{"compound": "MgAl2O4", "space_group": "Imma, orthorhombic", "method": "DFT (r2SCAN)", "phononic thermal conductivity κ_ph parallel to the crystallographic a axis at 300 K from the BTE at the r2SCAN level [W/m·K]": 47.62, "lattice thermal cond. κ_latt ∥ b (T = 300 K, r2SCAN, Boltzmann eq.) [W/m·K]": 45.87, "c-axis phonon thermal conductivity κ_ph at T = 300 K (Boltzmann transport equation, r²SCAN meta-GGA) [W/m·K]": 47.92, "Λ at κ_cum/κ_L = 0.5 (r2SCAN phonon BTE, 300 K) [nm]": 102.6, "isotopically pure average lattice thermal conductivity at 300 K (r2SCAN, BTE) [W/m·K]": 47.98, "Γ_4ph/Γ_total of heat-carrying phonons at 300 K (r2SCAN, BTE) [%]": 2.9, "observed": "MgAl2O4 (spinel, Fd-3m): thermal conductivity = 14.6 W/(m K) (300 K), thermal conductivity = 14.6 W/(m K) (298 K)"}
{"compound": "B2 CaCd", "system": "spin-orbit: if heavy", "method": "phonons alone in r2SCAN, at 300 K", "resistivity due to phonon scattering at 300 K, calculated with the r2SCAN functional and any correction for spin-orbit interaction [μΩ-cm]": 10.79, "electronic mean free path ℓ at T = 300 K from r²SCAN, with any spin–orbit coupling correction included [nm]": 10.1}
{"compound": "LuAuSn", "space_group": "F-43m", "method": "DFT (r2SCAN)", "enthalpy of formation [eV per atom]": -0.9}
{"compound": "YRhGa3Ge", "space_group": "Cmcm, orthorhombic", "system": "(112) facet", "method": "DFT (r2SCAN)", "surface energy per unit area [J m-2]": 1.0}
{"compound": "KCuThS3", "space_group": "Cmcm, orthorhombic", "method": "DFT (r2SCAN)", "net spin moment [μB/atom]": 0.0}
{"compound": "ScSbS3", "space_group": "Pnma, orthorhombic", "system": "temperature: 300", "method": "r2SCAN+rVV10", "c-axis phonon thermal conductivity κ_ph at T = 300 K (Boltzmann transport equation, r²SCAN meta-GGA) [W/m·K]": 1.10}
{"compound": "AgAlGeTe4", "space_group": "I-4, tetragonal", "method": "derived from AMSET without the carriers' screening of phonons (r2SCAN's bands fitted to HSE06's, with spin-orbit coupling), and from the phonons' Boltzmann equation (r2SCAN+rVV10)", "ZT_max (n-type, T = 600 K, κ_ph scaled from 300 K)": 0.411}
{"compound": "ordered Ta0.5Nb1.5InC", "space_group": "P3m1, trigonal", "system": "(0001) facet", "method": "DFT (r2SCAN)", "surface energy per unit area [J m-2]": 1.9}
{"compound": "Ag2In2GeS6", "space_group": "Cc, monoclinic", "method": "hybrid DFT (HSE06)", "n-type Fermi surface complexity factor N_v*K* from HSE06": 0.9, "HSE06 electron effective mass along the lightest direction [m_0]": 0.24, "m_e* (HSE06, heaviest direction) [m_0]": 0.28, "min[E_CB2(k) − E_CB1(k)] for k near the CBM (HSE06) [eV]": 0.83, "assured n-type complexity factor calculated with the HSE06 hybrid functional": 0.9, "assured m*_DOS,e (HSE06) [m_0]": 0.25}
{"compound": "L10 FePt", "method": "DFT (r2SCAN)", "enthalpy of formation [eV per atom]": -0.3, "observed": "formation enthalpy = -45.9 kJ/mol (give or take 0.02)"}
{"compound": "Hf4C3O", "space_group": "R-3m, rhombohedral", "method": "DFT (r2SCAN)", "enthalpy of formation [eV per atom]": -1.5}
{"compound": "HfCu2", "space_group": "P6/mmm", "method": "DFT (r2SCAN)", "mean atomic volume [Å^3/atom]": 15}
{"compound": "MgPd", "space_group": "P4/mmm, tetragonal", "method": "linear response in r2SCAN", "dimensionless e-ph coupling constant": 0.22}
{"compound": "Sc2SnTe4", "space_group": "Pnma, orthorhombic", "method": "hybrid DFT (HSE06)", "computed min. direct gap [eV]": 1.37}
{"compound": "pyrochlore La2Zr2O7", "method": "r2SCANh", "mean atomic volume [Å^3/atom]": 14, "observed": "volume = 14.26 Å³/atom (diffraction)"}
{"compound": "TiVPbC", "space_group": "P-3m1, trigonal", "method": "isotropic Eliashberg theory in PBEsol", "superconducting transition temperature from isotropic Eliashberg theory [K]": 0.2}
{"compound": "Bi2MgO5", "space_group": "Pbca", "method": "r2SCAN, without spin-orbit coupling, over all directions", "electron effective mass m* [m_0]": 0.47}
{"compound": "CaZrN2", "space_group": "R-3m, rhombohedral", "method": "r2SCANh, of the electrons alone, at long wavelengths", "refractive index anisotropy (Δn)": 0.288, "refractive index (RI)": 2.790}
{"compound": "CaRhAl", "space_group": "Pnma, orthorhombic", "system": "(201) facet", "method": "DFT (r2SCAN)", "surface energy per unit area [J m-2]": 1.1}
{"compound": "UNiZn", "space_group": "P-62m, hexagonal", "method": "DFT (r2SCAN)", "metric chroma (C*)": 3, "CIE L*": 80.3, "CIELAB red–green component": 0.00, "b*": 3, "minimum plasma energy over polarizations [eV]": 1.71, "principal plasma energy ratio ħω_p,mid/ħω_p,max": 0.92}
{"compound": "Ba3MoO6", "space_group": "P21/c, monoclinic", "method": "DFT (r2SCAN)", "computed energy gap [eV]": 2.6}
{"compound": "Er2NiS", "space_group": "Cmcm, orthorhombic", "method": "DFT (r2SCAN)", "bulk modulus B_0 [GPa]": 96}
{"compound": "ordered Ga0.75Al0.25P", "space_group": "I-42m, tetragonal", "method": "Boltzmann equation in the hybrid HSE06", "coherence fraction κ_C/κ_L at 300 K (HSE06, BTE) [%]": 0.19, "anisotropy factor κ_lat(max)/κ_lat(min) at T = 300 K from the BTE with the HSE06 hybrid functional": 1.01, "smallest principal value of the HSE06 BTE lattice thermal conductivity tensor at 300 K [W/m·K]": 58.31, "mode-averaged relative phonon linewidth ⟨Γ/ω⟩ (HSE06 + BTE, 300 K) [%]": 0.58, "Tr(κ_ph)/3 at 300 K at the HSE06 level [W/m·K]": 58.47}
{"compound": "Cs2Cd2S3", "space_group": "C2/m, monoclinic", "method": "DFT (r2SCAN)", "max. principal κ_L (300 K, BTE, r2SCAN) [W/m·K]": 0.77}
{"compound": "Sb4S5", "space_group": "P21, monoclinic", "method": "DFT (r2SCAN)", "r2SCAN high-frequency relative permittivity": 7.05}
{"compound": "AlGeSe3", "space_group": "P-31m, trigonal", "method": "r2SCAN+D4", "crystallographic density D_x [g cm⁻³]": 4.73, "energy relative to competing phases [meV per atom]": 12}
{"compound": "SrCdSi2P4", "space_group": "I-4, tetragonal", "method": "r2SCANh", "computed min. direct gap [eV]": 1.17, "computed E_g (with SOC) [eV]": 1.17, "crystallographic density D_x [g cm⁻³]": 3.59, "energy relative to competing phases [meV per atom]": 100}
{"compound": "Ca5Cu2", "space_group": "C2/c, monoclinic", "method": "DFT (r2SCAN)", "bulk modulus B_0 [GPa]": 27}
{"compound": "Ca3SnN3", "space_group": "R-3, rhombohedral", "system": "(01-12) facet", "method": "DFT (r2SCAN)", "surface energy per unit area [J m-2]": 0.8}
{"compound": "double perovskite Sr2CaMoO6", "method": "ensemble Monte Carlo (on r2SCAN's valleys corrected by HSE06)", "remark": "with couplings borrowed from higher states", "drift velocity of electrons in an electric field of 300 kV/cm [10⁷ cm/s]": 0.58}
{"compound": "Ca2RhAl3", "space_group": "P63/mmc, hexagonal", "system": "(10-10) facet", "method": "DFT (r2SCAN)", "WF [eV]": 2.9}
{"compound": "CuHg2InSe4", "space_group": "Cm", "system": "temperature: 300", "method": "PET-MAD, anharmonic (SCPH), on a structure that the potential relaxed and DFT didn't", "degree of anharmonicity σ at 300 K from SCPH with a machine-learning interatomic potential, neglecting zero-point vibrations": 0.34}